First-principles data

r2SCAN gives CaTl2O2 (#166) a mean electron effective mass of 0.59 electron masses.
r²SCAN+rVV10 gives ThBa2S6 (#137) a calculated Kane energy of the transition across the least direct gap of 0.00 eV.
r²SCAN with independent particles and HSE06's gap gives NaGe2N3 (#44) (gap: HSE06, wavelength: 589, thickness: 500) a spread of the onset of absorption between polarisations of 1.41 eV, an absorption coefficient at 589 nm of 0.00 per μm, a limiting solar efficiency of a film 500 nm thick of 5.6 % and an electronic permittivity by independent particles of 4.49.
the Bethe-Salpeter equation (on r²SCAN's bands) gives HgTeF6 (#146) a binding energy of the lowest singlet exciton by the Bethe-Salpeter equation of 1.163 eV, a height of the first bright exciton above the lowest singlet of 0.000 meV, a total oscillator strength of the first bright exciton of 1.82 per nm³ and a height of the lowest singlet exciton above the lowest triplet of 481.4 meV.
r²SCAN+D4 gives PtHfSe2S2 (R-3m) a shear modulus of 20.7 GPa and a Young's modulus of 52.2 GPa.
r2SCAN predicts that Hf2YH6 (#139) has a formation energy of -0.62 eV per atom.
r²SCAN+rVV10 gives lithium amide (#13) a volume of 8.0 Å³ per atom. When LiNH2 (I-4) is measured, the volume is 8.15 Å³/atom (diffraction).
r2SCAN predicts that TaOCl3 (#136) has a density of 4.13 g/cm³, an energy above competing phases of -11 meV/atom and a cohesive energy of 4.97 eV/atom.
r2SCAN gives CsIr2As2 (I4/mmm) a density of 9.19 g/cm³, an energy above competing phases of -115 meV/atom, a cohesive energy of 4.70 eV/atom and a states at Fermi level of 0.25 per eV per atom.
r²SCAN+rVV10 gives Sr3As10P4 (#14) a formation energy of -0.50 eV per atom.
r2SCAN gives BaCoIO6 (P312) (remark: without LO-TO splitting) a highest zone-center phonon frequency of 697 cm⁻¹.
r²SCAN+rVV10 predicts that SrAu5 (P6/mmm) has a net magnetic moment of 0.00 μB per atom.
r²SCAN, of the electrons alone, at long wavelengths gives Na3NbO4 (C2/m) a refractive index of 1.789 and a birefringence of 0.111.
anisotropic Eliashberg theory in PBEsol gives ScLuS2 (#59) a superconducting temperature by anisotropic Eliashberg theory of 6.0 K.
HSE06 gives indium selenide chloride (#11) a calculated least direct gap of 2.39 eV.
optB86b-vdW predicts that ordered W0.5Mo0.5Te1.5Se0.5 (#6) has a formation energy of -0.26 eV per atom.
r2SCAN gives germanium disulfide (#137) a volume of 23.3 Å³ per atom. Experimentally, GeS2 (I-42d) has a volume of 22.88 Å³/atom (diffraction).
r2SCAN gives Li2LaSn (Fm-3m) a resistivity at 300 K of 31.6 μΩ cm.
r²SCAN+D4 gives AlSiTe3 (#162) a holes' least distance to the next band, among the states near their edge of 0.00 eV, a hole mass in the lightest direction of 0.41 mₑ, a hole mass in the heaviest direction of 1.90 mₑ, a holes' distance to the next band at their edge of 0.21 eV and a mean hole mass within the layers of 0.41 mₑ.
r2SCAN predicts that TiHf2CS2 (#160) has a volume of 14.9 Å³ per atom.
PBEsol predicts that Zr2In2PbS4 (#164) (wavelength: 633, thickness: 10) has a yellowness b* of -2, a chroma C* of 7, a share of sunlight that a flat surface absorbs of 41 %, a transmittance of daylight through a film 10 nm thick of 33 %, a width of the hyperbolic range of photon energy of 0.07 eV and a contrast of the reflectance between polarisations at 633 nm of 5 points.
r²SCAN+rVV10 predicts that Na3BP2 (#167) has a change of the mean refractive index with pressure of 16.86 10⁻³ per GPa, a largest stress-optic coefficient of 41.78 per TPa, a largest acousto-optic figure of merit for longitudinal sound of 24.96 10⁻¹⁵ s³/kg and a largest Brillouin figure n⁷p²/ρv of 1234 10⁻⁹ m² s/kg.
r2SCAN predicts that Bi4Ti2SnO12 (R3) has a density of 8.20 g/cm³, an energy above competing phases of 64 meV/atom and a cohesive energy of 4.93 eV/atom.
r2SCAN gives ZnMg2P2 (#10) a calculated band gap of 0.96 eV.
r2SCAN gives PtCaSi3 (#107) a volume of 17.6 Å³ per atom.
r2SCAN gives α-sodium disulfide a static dielectric constant of 6.5.
r²SCAN+D4 predicts that CdGeP2S6 (#146) (remark: without LO-TO splitting) has a highest zone-center phonon frequency of 576 cm⁻¹.
HSE06 gives HgSO3F (#2) a calculated band gap of 4.81 eV.
derived from G0W0@r²SCAN predicts that monoclinic germanium phosphide has a calculated band gap by G0W0 of 1.21 eV. In experiments on GeP (C2/m), the band gap is 0.9 eV.
r²SCAN+rVV10 predicts that orthorhombic antiperovskite Ca3PN has a net magnetic moment of 0.00 μB per atom.
HSE06 predicts that sodium trisilicate (#14) has a calculated least direct gap of 6.20 eV.
HSE06 gives WCu2Te4 (#121) a calculated band gap of 1.11 eV.